compound & symmetry & case & experiment & functional & remark & result \\
\hline
B2 Ce1 Co3 & P6/mmm & - & - & HSE & - & electronic DOS in a window of about ±0.4 eV centered on the Fermi energy 0.353 states/eV per atom \\
Ni5 Pt4 & C2/m & - & - & r²SCAN & - & ΔH$_f$ -0.09 eV/atom \\
Ni3 Ru1 Si4 Ti4 & Pm & - & - & HSE & - & electronic DOS in a window of about ±0.4 eV centered on the Fermi energy 0.454 states/eV per atom \\
Ba2 Ga3 Mg6 & P31m & $\mathrm{Sn_{Ga}}$ defect, 1 in 9 & - & GGA-PBEsol & - & energy of substitution -0.74 eV \\
gamma-gallium(II) selenide & R3m & $\mathrm{Ru_{Se}}$ defect (site 2 of 2), 1 in 14 & - & HSE & doubtful: it includes the strain energy of another functional's geometry & energy of substitution 4.30 eV \\
Pt1 S1 Se1 & C2/m & - & - & HSE06+D3 & - & calculated lowest direct band-gap energy E$_{dir}$ 1.241 eV \\
Al1 In1 O3 & R3c & - & - & r²SCAN & - & volume 10.2 Å^3/atom \\
Bi2 In3 La1 & C2/c & - & - & WC & doubtful: it includes the strain energy of another functional's geometry & ΔH$_f$ -0.32 eV/atom \\
Zr2Ir3In2 & R-3m & neutral Zr vacancy, 28-atom cell, from the pure elements & - & r²SCAN & - & defect formation enthalpy ΔH$_f$ 4.26 eV \\
Li1 Mn2 Se6 Zr1 & P-3m1 & $\mathrm{V_{Se}}$ (q = 0) defect (next to 3 Mn), 30-atom cell, from the pure elements & - & MS0 & doubtful: it includes the strain energy of another functional's geometry & defect formation enthalpy ΔH$_f$ 0.92 eV \\
Cu2 Ge1 O3 & Cc & - & - & r²SCAN & - & directionally averaged hole effective mass (harmonic mean) 3.553 m_0 \\
(0 1 0)-oriented Ni3 Se4 Te2 surface & C2/m & 3.7 Å film & - & HSE03 & - & calculated bandgap 0.00 eV \\
(1 0 1)-oriented Cu1 Ge1 Hf1 Si1 surface & P4/nmm & 10.3 Å film & - & TASK & - & work function Φ 4.74 eV \\
Ba1 Co1 O5 Ta1 & C2/c & - & - & HSE & - & maximum local spin moment 3.037 Bohr magnetons \\
Ge1 O8 Si1 Zr2 & I-4m2 & - & - & mBJ & - & directionally averaged hole effective mass (harmonic mean) 3.422 m_0 \\
Nb1 Pd1 Ta1 & P4/nmm & - & - & WC & - & electronic DOS in a window of about ±0.2 eV centered on the Fermi energy 0.770 states/eV per atom \\
CuBiS2 & Fdd2 & - & CuBiS2 (Pnma): band gap 1.65 eV & HSE & - & calculated lowest direct band-gap energy E$_{dir}$ 1.107 eV \\
RuCo2Cu & P4/mmm & Ag substituting for Cu, 1 in 8 & - & MS-B86bl & - & electronic DOS in a window of about ±0.4 eV centered on the Fermi energy 0.691 states/eV per atom; degree of spin polarisation around E$_F$ -18.30 %; net spin magnetic moment per cell 42.8 Bohr magnetons; maximum local spin moment 1.985 Bohr magnetons \\
Cs1 Ga1 S3 & P2$_1$/c & $\mathrm{Ge_{Ga}}$ defect, 1 in 8 & Cs1 Ga1 S3 (P21/c): optical gap 2.78 eV (at an unstated temperature, by diffuse reflectance spectroscopy, on a powder) & HSE & - & calculated largest gap near E$_F$ 1.502 eV; calculated occupied-unoccupied gap 1.099 eV; net spin magnetic moment per cell 1 Bohr magnetons; maximum local spin moment 0.184 Bohr magnetons \\
Al1 Pt4 Si3 Sr2 & P-4m2 & $\mathrm{Al_{Sr}}$ (q = 0) defect, 30-atom cell, from the pure elements & - & mBEEF & doubtful: it includes the strain energy of another functional's geometry & defect formation enthalpy ΔH$_f$ 2.98 eV \\
Hf1 Nb2 S8 Ta1 & C2/m & sheet, 2 layers & - & MS0 & - & work function Φ 5.61 eV \\
Co3 Fe1 Pd2 & P-3m1 & - & - & GGA-PBEsol & - & transverse sound velocity v$_t$ of the polycrystalline aggregate 2.583 km/s; θ$_D$^el 376.1 K \\
(0 0 1)-oriented La1 Mg2 Y2 surface & Cmcm & 11.0 Å film & - & r2SCAN+SOC & - & work function Φ 3.40 eV \\
(0 1 0)-oriented Mo1 Ti4 surface & P2$_1$/m & 8.7 Å film & - & HSE & - & electronic DOS in a window of about ±0.2 eV centered on the Fermi energy 0.792 states/eV per atom \\